DFT results

At the r2SCAN meta-GGA level, spinel Sc2MgSe4 [Fd-3m] shows a density of 4.095 g/cm³, a mean distance to the nearest neighbour of 2.607 Å, a lattice constant a of 11.17 Å and a mean distance from the Mg site to its 4 nearest neighbours of 2.566 Å. As measured, it has a = 11.128 Å (powder X-ray diffraction).